* orthorhombic O₂Sn (Pnma): HSEsol theoretical widest gap near the Fermi level 3.125 eV, theoretical gap between filled and empty levels 3.125 eV [expt.: O2Sn (P42/mnm): band gap 3.7 eV (n-type)]
* monoclinic Ni₅Ta (C2/m), (100) face, film thickness 11.4 Å: EAM (force field) surface energy 2.0 J/m²
* tetragonal Cu₂Pt₃W (P4/mmm), (110) face, film thickness 3.9 Å: EAM (force field) surface energy 2.4 J/m²
* Pt: MACE-MPA-0 (machine-learned potential) bulk modulus 250 GPa [expt.: bulk modulus 278 GPa]